crystal & symmetry & case & method & remark & result & lab value \\
\hline
tetragonal Be$_2$SrP$_2$ & No. 139 & temperature: 300 & Boltzmann equation in PET-OMAD (on a structure that the potential relaxed and DFT didn't) & - & κ-weighted median phonon MFP (MLIP, BTE, 300 K) 5.0 nm & - \\
rutile tin dioxide & No. 136 & - & r2SCAN & - & ion-clamped dielectric constant (r²SCAN) 4.12 & electronic permittivity 4 (rutile) \\
tetragonal Cu$_2$Ge$_2$SiAs$_4$ & No. 119 & - & r2SCAN & - & E$_{form}$ -0.02 eV atom⁻¹ & - \\
orthorhombic TlVO$_5$Te & No. 33 & - & r2SCAN & without LO-TO splitting & highest-frequency Γ mode without LO–TO splitting 936 cm-1 & - \\
rhombohedral AgInS$_2$ (silver indium sulfide) & No. 166 & - & r²SCAN+rVV10 & - & volume per atom 19.6 Å3/atom & volume 19.76 Å³/atom (diffraction) \\
hexagonal La$_5$Ge$_3$ & No. 193 & - & r²SCAN+rVV10 & - & maximum plasma energy ħω_p 1.98 eV; ω$_p$,max/ω$_p$,mid 1.2 & - \\
rhombohedral CuAc$_2$RbTeSe$_3$ & No. 160 & - & r2SCAN & - & magnetization M 0.00 μB/atom & - \\
rhombohedral Mg$_2$TiO$_4$ (magnesium orthotitanate) & No. 160 & - & r2SCAN & - & magnetization M 0.00 μB/atom & - \\
cubic MgAc$_2$GeO$_6$ & No. 225 & - & HSE06 & - & calculated band gap 5.50 eV & - \\
orthorhombic MgBaS$_2$ & No. 36 & - & HSE06 & - & calculated band gap 3.31 eV & - \\
orthorhombic Ce$_2$Ba$_3$O$_7$ & No. 36 & - & HSE06 & - & calculated band gap 4.12 eV & - \\
hexagonal NbNaS$_2$ & No. 187 & - & r²SCAN+rVV10 & - & average electron effective mass 0.59 m0 & - \\
tetragonal Cs$_2$TeO$_4$ (cesium tellurate) & No. 91 & start: HSE06 & G₀W₀@HSE06 & - & min. E$_g$^dir (G0W0, HSE06 start) 5.28 eV; smallest vertical gap relative to the band gap E$_g$, both from HSE06-based G₀W₀ 0.04 eV & - \\
trigonal PbIrRbH$_6$ & No. 156 & - & r2SCAN & - & magnetization M 0.00 μB/atom & - \\
Mg(ClO2)2 & P-1 & - & r²SCAN+rVV10 & without LO-TO splitting & highest-frequency Γ mode without LO–TO splitting 885 cm-1 & - \\
orthorhombic ScSI & No. 59 & - & r2SCAN & - & conduction-band density of states effective mass 6.22 m0; electron effective mass in the lightest direction 1.15 m0; effective electron mass m$_n$* in the direction of largest mass 4.97 m0; interband spacing to the next-higher band at the electron band edge 0.67 eV; hole density-of-states effective mass 0.62 m0; m$_h$* along the lightest direction 0.23 m0 & - \\